DFT results

compound & space group & case & theory & result & experiment \\
\hline
intermetallic AgCo5Sn2 & #6 & - & MACE-MPA-0 (machine-learned potential) & volume 14.0 Å³/atom & - \\
ilmenite-type ZnSiO3 & - & - & PET-OMat-S (machine-learned potential) & volume 9.3 Å³/atom & ZnSiO3 (C2/c): volume 11.05 Å³/atom (diffraction) \\
titanium oxide (TiO2) & #152 & ε_[0001] = -1.5%, uniaxial & Buckingham (force field) & volume 21.4 Å³/atom & unstrained TiO2 (P42/mnm): volume 10.39 Å³/atom (diffraction) \\
AgMnP2O7 & #4 & - & PBE+U & formation energy -2.25 eV/atom & - \\
zirconium telluride (ZrTe2) & #164 & - & r2SCAN+D3(BJ) & elastic constant C13 10.17 GPa; elastic constant C33 36.01 GPa; elastic constant C44 14.84 GPa; Poisson's ratio (Hill average) 0.197 & - \\
Ti2N2O & Cmc21 & -4.5% uniaxial strain along [100] & GGA-PBE & energy relative to the unstrained cell 10.88 meV/atom; uniaxial stress, positive in tension -4.327 GPa & - \\
BiSb3SeTe5 & #160 & ε_[1-100] = +3%, uniaxial & PET-MAD-S 1.6+D3(BJ) (machine-learned potential) & energy relative to the unstrained cell 3.879 meV/atom; uniaxial stress, positive in tension 1.265 GPa & - \\
wurtzite ZnO & P63mc & -2.4% biaxial strain in the (0001) plane & HSE06@PBE & calculated smallest direct gap 2.560 eV & unstrained ZnO (P63mc): band gap 3.37 eV (powder, 10 K, photoluminescence) \\
Sn2Ge5Si5 & #156 & ε = +3% along [11-20], all other strain components zero & GGA-PBE & mean distance to the nearest neighbour 2.477 Å; shortest distance from Si to its first shell of neighbours 2.362 Å; longest distance from Si to its first shell of neighbours 2.635 Å & - \\
K2AgSbBr6 & #225 & - & SevenNet-l3i5 (machine-learned potential) & volume 35.6 Å³/atom & - \\
AsTaF8 & #65 & at a pressure of 1.5 GPa & PET-OMat-S+D3(BJ) (machine-learned potential) & volume 13.8 Å³/atom & - \\
cadmium zinc sulfide (CdZnS2) & #156 & ε_[11-20] = +2%, uniaxial & GGA-PBEsol & electron effective mass 0.13 m_e & - \\